Simulation summary

- trigonal As1 Ga3 P2 [P3m1, trigonal]: PBE+D3(BJ) cell volume per atom 21 Å³/atom
- orthorhombic Na2 O3 Si1 [Cmc21, orthorhombic]: MACE-MPA-0 (machine-learned potential) cell volume per atom 13 Å³/atom [lab value: volume 12.58 Å³/atom (diffraction)]
- tetragonal O4 Ti1 W1 [I-4m2, tetragonal], +2% biaxial strain parallel to (001): GGA-PBE cell volume per atom 12 Å³/atom
- Mg2ZnO3 [Immm], -1% biaxial strain in the (010) plane: PET-MAD-S 1.6 (machine-learned potential) cell volume per atom 9 Å³/atom
- TiTaNb2N4 [P2/m], at 2.5 GPa: PET-OMat-S (machine-learned potential) cell volume per atom 11 Å³/atom
- trigonal As1 Cd1 Cl1 Hg1 [P3m1, trigonal]: GGA-PBE cell volume per atom 32 Å³/atom
- monoclinic Bi2 Ga1 Sb1 Te6 [Cm, monoclinic], +0.5% biaxial strain parallel to (100): rev-vdW-DF2 cell volume per atom 33 Å³/atom
- trigonal Li1 S2 Sc1 [P3m1, trigonal], +1% biaxial strain parallel to (0001): SevenNet-0+D3(BJ) (machine-learned potential) cell volume per atom 20 Å³/atom
- WMoSe6 [Pmma]: GGA-PBE cell volume per atom 38 Å³/atom
- cubic SrTiO3, +2% biaxial strain parallel to (001): GGA-PBE cell volume per atom 13 Å³/atom [lab value: unstrained SrTiO3 (Pm-3m): volume 11.85 Å³/atom (diffraction)]
- W2MoS3Se3 [Cm], -1.6% biaxial strain in the (001) plane: GFN1-xTB (tight binding) cell volume per atom 17 Å³/atom
- monoclinic ordered Ge0.25Si0.75 [C2, monoclinic], -3% biaxial strain parallel to (001): Tersoff (force field) cell volume per atom 21 Å³/atom
- monoclinic Hf1 Pt1 Se4 [C2/m, monoclinic], -2% biaxial strain parallel to (100): vdW-DF-C09 cell volume per atom 22 Å³/atom
- GaInN2 [P-4m2], at 1.5 GPa: DFT-LDA cell volume per atom 13 Å³/atom
- B-Nb2O5 [C2/c], +1% uniaxial strain along [010]: GGA-PBE cell volume per atom 13 Å³/atom [lab value: unstrained Nb2O5 (C2/c): volume 11.91 Å³/atom (diffraction)]
- C15 Mg2La [Fd-3m, cubic]: GGA-PBE cell volume per atom 28 Å³/atom [lab value: volume 28.27 Å³/atom (diffraction)]
- B2 NiMn, +1% biaxial strain parallel to (001): PET-OMat-S (machine-learned potential) cell volume per atom 12 Å³/atom [lab value: unstrained NiMn (Pm-3m): volume 13.23 Å³/atom (diffraction)]
- rhombohedral Cd1 Pb1 Te2 [R-3m, rhombohedral], ε_[0001] = +2.4%, uniaxial: PET-MAD-S 1.6 (machine-learned potential) cell volume per atom 32 Å³/atom
- Ga2TeS [Ima2]: GGA-PBE cell volume per atom 26 Å³/atom
- tetragonal Ag1 Cu1 Ga2 Se4 [I-4, tetragonal]: PET-OMAD-S (machine-learned potential) cell volume per atom 23 Å³/atom
- trigonal Al2 As2 Ga1 P1 [P3m1, trigonal]: rSCAN cell volume per atom 22 Å³/atom
- cubic CsGeI3 [Pm-3m, cubic]: CHGNet 0.3.0 (machine-learned potential) cell volume per atom 44 Å³/atom [lab value: CsGeI3 (R3m): volume 42.79 Å³/atom (293 K, diffraction)]
- L10 NiFe [P4/mmm], +2% biaxial strain in the (001) plane: GGA-PBEsol cell volume per atom 11 Å³/atom [lab value: unstrained NiFe (P4/mmm): volume 11.49 Å³/atom (diffraction)]
- monoclinic C2 N4 Ti3 V3 [C2/m, monoclinic]: GFN1-xTB (tight binding) cell volume per atom 9 Å³/atom